Simulation summary

| formula | symmetry | case | method | result | experiment |
|---|---|---|---|---|---|
| zincblende cadmium monosulfide | - | uniaxial [001] strain of +2% | HISS | calculated smallest direct gap 2.531 eV | unstrained CdS (F-43m): band gap 2.5 eV |
| MoV2 | Fd-3m | - | r²SCAN | bulk modulus 227 GPa | - |